Simulation summary

Q: What does r2SCAN meta-GGA give for Mo1 W1 in Cmmm (+1.6% biaxial strain parallel to (100)) (remark: without LO-TO splitting)?
A: The highest-frequency Γ mode without LO–TO splitting is 231 1/cm.

Task: estimate the PET-OMat-S (machine-learned potential) result for antiperovskite Fe3GaC (remark: without LO-TO splitting).
Answer: highest-frequency Γ mode without LO–TO splitting 666 1/cm

Task: estimate the DFT (PBEsol) result for In1 Rb1 S2 in I4/mcm (remark: without LO-TO splitting).
Answer: highest-frequency Γ mode without LO–TO splitting 330 1/cm

Task: estimate the PET-MAD-S 1.6 (machine-learned potential) result for cryolite-type Na3YF6 in P21/c (remark: without LO-TO splitting).
Answer: highest-frequency Γ mode without LO–TO splitting 481 1/cm

Task: estimate the DFT (PBEsol) result for zincblende GaP (remark: without LO-TO splitting).
Answer: highest-frequency Γ mode without LO–TO splitting 357 1/cm
In experiments on it, the highest zone-centre phonon is 367 cm⁻¹ (zinc blende, Raman spectroscopy).

Task: estimate the PET-MAD-S 1.6 (machine-learned potential) result for Ga2 N6 Sc1 Y3 in Cm (remark: without LO-TO splitting).
Answer: highest-frequency Γ mode without LO–TO splitting 726 1/cm

Task: estimate the PET-OMat-S (machine-learned potential) result for GdNi2Si3 in P6/mmm (remark: without LO-TO splitting).
Answer: highest-frequency Γ mode without LO–TO splitting 441 1/cm

Q: What does MACE-MPA-0 (machine-learned potential) give for NaScTe2 in I4/mcm (remark: without LO-TO splitting)?
A: The highest-frequency Γ mode without LO–TO splitting is 269 1/cm.